Calculated properties

At the PET-OMat-S+D3(BJ) (machine-learned potential) level, Ga4AlPAs4 (space group R3m) (-2.25% biaxial strain in the (0001) plane) (remark: without LO-TO splitting) shows a maximum zone-center phonon frequency (no LO-TO splitting) of 445 cm^-1.
At the HSE12 level, trigonal CdHg₅Te₆ (space group P3m1) (+0.8% [0001] uniaxial strain) shows a calculated energy gap of 0.3 eV.
At the PBEsol level, NbV2S3 (space group R32) shows a longitudinal sound speed in the polycrystalline material of 7.663 km s⁻¹, a S-wave velocity of the polycrystalline material of 4.482 km s⁻¹ and a θD^el of 619.0 K.
According to HISS, trigonal Pt₃Hg₂ (space group P-3m1) has a lowest zone-center optical phonon frequency (negative if imaginary) of 29.87 cm^-1.
According to MEAM (force field), VNi5 (space group C2/m) (+1% uniaxial strain along [001]) has a lowest zone-center optical phonon frequency (negative if imaginary) of 160.0 cm^-1.
According to r2SCAN, tetragonal HfRuPdGa (space group I-4m2) has a theoretical density of 12.14 g cm⁻³, a mean nearest-neighbor separation of 2.740 Å, a unit-cell parameter a of 4.227 Å, a c-axis lattice parameter of 6.979 Å and a Hf-site bond length averaged over the 12 nearest neighbours of 2.823 Å.
At the r2SCAN level, orthorhombic TiTaCSi (space group Pmm2) shows a theoretical density of 8.004 g cm⁻³, a mean nearest-neighbor separation of 2.285 Å, a unit-cell parameter a of 3.046 Å, a b lattice parameter of 5.749 Å, a c-axis lattice parameter of 6.371 Å and an average distance from the Ta site to its first coordination shell of 2.227 Å.
At the PBEsol level, cubic dicesium telluride (space group Fm-3m) shows a V/N of 57 Å3/atom.
At the r2SCAN level, WC-type molybdenum monophosphide (+2.4% [1-100] uniaxial strain) (remark: without LO-TO splitting) shows a maximum zone-center phonon frequency (no LO-TO splitting) of 406 cm^-1. Measurements on unstrained MoP (P-6m2) find a highest zone-centre phonon of 409 cm⁻¹ (single crystal, Raman at room temperature).
At the r2SCAN level, tetragonal SrGaInS₄ (space group P4/nbm) (remark: without LO-TO splitting) shows a maximum zone-center phonon frequency (no LO-TO splitting) of 379 cm^-1.
According to PBEsol, δ-AuSn (space group P6₃/mmc) ((0001) plane strained biaxially by +1.2%) has a lowest zone-center optical phonon frequency (negative if imaginary) of 47.76 cm^-1.
At the r2SCAN level, tetragonal AlTaGe (space group P4/nmm) shows a near-Fermi-level density of states (DOS, window half-width ≈ 0.2 eV) of 0.379 states/eV per atom, a direction-averaged Drude plasma frequency of 4.712 eV, a basal-plane Drude plasma energy ħω_p of 5.304 eV, a ħω_p,c of 3.217 eV, a directionally averaged resistivity–mean free path product of 14.04 10⁻¹⁶ Ω m² and a resistivity–mean free path product in the basal plane of 11.18 10⁻¹⁶ Ω m².
According to HSE06, ScCuIn (space group F-43m) has a V/N of 21 Å3/atom.
According to rVV10, AlSiTe3 (space group C2/m) has a V/N of 30 Å3/atom.
At the HLE17 level, hexagonal Fr₃OI (space group P6₃/mmc) shows an electron band mass of 0.34 m_0.
At the SevenNet-l3i5 (machine-learned potential) level, rhombohedral LaPdNiZn (space group R3m) shows a formation energy from the elements of -0.6 eV atom⁻¹.
At the r2SCAN level, cubic Pt₄Al₇Sn (space group P-43m) shows a theoretical density of 8.486 g cm⁻³, a mean nearest-neighbor separation of 2.563 Å, a unit-cell parameter a of 5.971 Å, an average distance between Sn and its 4 nearest neighbours of 2.655 Å and an average distance between Al and its 4 nearest neighbours of 2.576 Å.
At the PBEsol level, rhombohedral NaRb₂TlF₆ (space group R-3) ((0001) plane strained biaxially by -1.5%) shows a static relative permittivity of 11.
According to PBEsol+DMFT, rhombohedral TiZrC (space group R-3m) has a calculated energy gap of 0.0 eV.
At the vdW-DF2 level, orthorhombic Cu₅Ge (space group Cmmm) shows a formation energy from the elements of 0.1 eV atom⁻¹.
At the PET-MAD-S 1.6 (machine-learned potential) level, trigonal ordered CdSe₀.₅S₀.₅ (space group P3m1) shows a frequency of the highest optical mode at Γ in the computed cell of 271.0 cm^-1.
At the PBEsol level, PbZn3Hg2S5Se (space group Cm) shows a G_VRH of 15.65 GPa, a Young's modulus (Voigt–Reuss–Hill average) of 42.73 GPa, an isotropic Poisson ratio (VRH) of 0.365, a longitudinal sound speed in the polycrystalline material of 3.438 km s⁻¹ and a S-wave velocity of the polycrystalline material of 1.584 km s⁻¹.
According to MACE-MPA-0 (machine-learned potential), InGa2AlO6 (space group R-3) has a G_VRH of 82.56 GPa, a Young's modulus (Voigt–Reuss–Hill average) of 211.2 GPa, a single-crystal elastic constant C11 of 346.8 GPa, a single-crystal elastic constant C12 of 144.5 GPa, a single-crystal elastic constant C13 of 65.42 GPa and a single-crystal elastic constant C33 of 239.9 GPa.
At the PBEsol level, trigonal KLiZnTe₂ (space group P3m1) (remark: doubtful) shows an orientationally averaged electronic relative permittivity εr,∞ of 6.473 and an isotropically averaged refractive index n(λ → ∞) of 2.544.
According to HSE06, trigonal disodium selenide (space group P-3m1) (remark: without LO-TO splitting) has a maximum zone-center phonon frequency (no LO-TO splitting) of 186 cm^-1.
At the PET-OMat-S (machine-learned potential) level, trigonal NbMoSi₂ (space group P3m1) shows a single-crystal elastic constant C44 of 155.4 GPa and an isotropic Poisson ratio (VRH) of 0.382.
According to r2SCAN, tetragonal BaZrN₂ (space group P4/nmm) (pressurized to 12 GPa) has a calculated smallest valence-to-conduction band gap at the same k-point of 1.333 eV. Measurements on BaZrN2 (P4/nmm) at ambient pressure find a smallest direct gap of 1.99 eV (298 K, diffuse reflectance).
At the HSE06 level, monoclinic Y₃Sc₂InN₆ (space group C2/m) (+3.6% uniaxial deformation along [010], cell otherwise fixed) shows a calculated energy gap of 1.7 eV.
At the PBEsol+SOC level, tetragonal BaSrCa₂Pt (space group P4/mmm) (remark: doubtful: it includes the strain energy of another functional's geometry) shows a formation energy from the elements of -0.4 eV atom⁻¹.
According to PBEsol, monoclinic ordered Ba₂Zn₀.₇₅Cd₀.₂₅ (space group C2/m) has a B0 of 16 GPa.
At the PBEsol level, Ba2RuAgC (space group P4/mmm) shows a G_VRH of 22.54 GPa, a Young's modulus (Voigt–Reuss–Hill average) of 59.70 GPa, a single-crystal elastic constant C11 of 92.78 GPa, a single-crystal elastic constant C12 of 17.52 GPa, a single-crystal elastic constant C13 of 26.57 GPa and a single-crystal elastic constant C33 of 227.1 GPa.
According to PBEsol, hexagonal AuCuGa₂O₄ (space group P-6m2) (pressurized to 4 GPa) has a V/N of 11 Å3/atom.